Computed values

In the lab, unstrained Ta2C (P-3m1) shows a volume of 13.77 Å³/atom (293 K, diffraction). We ran LDA on α-Ta2C in P-3m1 (-1.5% biaxial strain in the (0001) plane) and found that its volume is 13.1 A^3/atom. When Sb2Se2Te in #166 (biaxial ε∥ = +2%, (0001) plane) is calculated with LDA (remark: without LO-TO splitting), the highest-frequency Γ mode without LO–TO splitting is 184 cm^-1. We ran PBEsol on Cs2Pb2Br3I3 in #65 (biaxial ε∥ = +1.5%, (010) plane) and found that its volume is 46.1 A^3/atom. When NbVSi2 in #65 is calculated with LAK, the computed band gap Eg is 0.00 eV.